Calculated properties

rhombohedral Cs3PS3 [R3m]; r2SCAN meta-GGA; ΔEf: -1.1 eV/atom
hexagonal La3CuAl3Ge2 [P-62m]; r2SCAN meta-GGA; ΔEf: -0.7 eV/atom
Rb4K4Se3S [Pm]; r²SCAN+D3(BJ)-ATM; ΔEf: -1.3 eV/atom
tetragonal Hf3Ni [P4/mmm]; r2SCAN meta-GGA; ΔEf: -0.2 eV/atom
monoclinic Y4Hf3ZrPb4 [C2/m]; r2SCAN meta-GGA; ΔEf: -0.5 eV/atom
monoclinic RbNa2Sc3S6 [Cm]; HSE06 hybrid DFT; ΔEf: -1.9 eV/atom
rhombohedral In3AlS6 [R3]; MACE-MPA-0 (machine-learned potential); ΔEf: -0.6 eV/atom
monoclinic Sr2PdPtH8 [C2/m]; LDA+SOC (remark: doubtful: it includes the strain energy of another functional's geometry); ΔEf: -0.6 eV/atom
monoclinic Sn2Bi2Te2S3 [Cm]; SevenNet-l3i5 (machine-learned potential); ΔEf: -0.3 eV/atom
Ag2ZnSiS2Se2 [Fmm2]; r²SCAN+rVV10 (remark: doubtful: it includes the strain energy of another functional's geometry); ΔEf: -0.5 eV/atom
tetragonal ScAgTe2 [P-42_1m]; PET-OMAD-S (machine-learned potential); ΔEf: -0.8 eV/atom
tetragonal HfCoNiSi2 [I-4m2]; HSE06 hybrid DFT; ΔEf: -0.8 eV/atom
Cd2ZnS3 [P63mc]; r²SCAN+rVV10; ΔEf: -0.9 eV/atom
chalcopyrite copper thiogallate; HSE06 hybrid DFT; ΔEf: -0.7 eV/atom
monoclinic Ga3AlN2P2 [Cm]; DFT-LDA (remark: doubtful: it includes the strain energy of another functional's geometry); ΔEf: -0.5 eV/atom
tetragonal YAgAu2 [I4/mmm]; DFT-LDA (remark: doubtful: it includes the strain energy of another functional's geometry); ΔEf: -0.6 eV/atom
Pb2Ge3Si3 [Pm]; HSE06 hybrid DFT; ΔEf: 0.2 eV/atom
rhombohedral Sc2Mn3Ir [R-3m]; HSE06 hybrid DFT (remark: doubtful: it relaxed to a cell whose proportions differ from the given one's by over 8%); ΔEf: -0.3 eV/atom
Pt2Si2SO5 [Cm]; HSE06 hybrid DFT (remark: doubtful: it includes the strain energy of another functional's geometry); ΔEf: -1.4 eV/atom
hexagonal diplatinum silicide [P-62m]; DFT-LDA (remark: doubtful: it includes the strain energy of another functional's geometry); ΔEf: -0.7 eV/atom; vs expt.: Pt2Si (I4/mmm): formation enthalpy -190 kJ/mol, or -0.64 eV/atom (298.15 K, calorimetry)
NbW3 [P4/mmm]; DFT (PBEsol); ΔEf: -0.1 eV/atom
tetragonal BaZnSi2N4 [I-4]; DFT (PBEsol); ΔEf: -0.8 eV/atom
cubic MgPtPdAl [F-43m]; SevenNet-l3i5 (machine-learned potential); ΔEf: -0.9 eV/atom
NaH4WNS4 [I-4]; r²SCAN+rVV10; ΔEf: -0.6 eV/atom
monoclinic Mg2Zn2CdO5 [Cm]; r²SCAN+D3(BJ)-ATM (remark: doubtful: it includes the strain energy of another functional's geometry); ΔEf: -2.0 eV/atom
RbAsS2 [Cc]; DFT-LDA (remark: doubtful: it includes the strain energy of another functional's geometry); ΔEf: -0.7 eV/atom
tetragonal Ti3MoGe2 [P4/mmm]; BLYP+SOC (remark: doubtful: it includes the strain energy of another functional's geometry); ΔEf: -0.3 eV/atom
tetragonal CaHfPt2Al [I-4m2]; rev-vdW-DF2 (remark: doubtful: it includes the strain energy of another functional's geometry); ΔEf: -1.0 eV/atom
Fe2Ni2Tl [R-3m]; HSE06 hybrid DFT; ΔEf: 0.1 eV/atom
Cd4BiTeSBr [I-4m2]; DFT (PBEsol); ΔEf: -0.3 eV/atom
InAl2NAs2 [I-4m2]; MS2; ΔEf: -0.4 eV/atom
cubic RuCu3 [Pm-3m]; HSE06 hybrid DFT; ΔEf: 0.4 eV/atom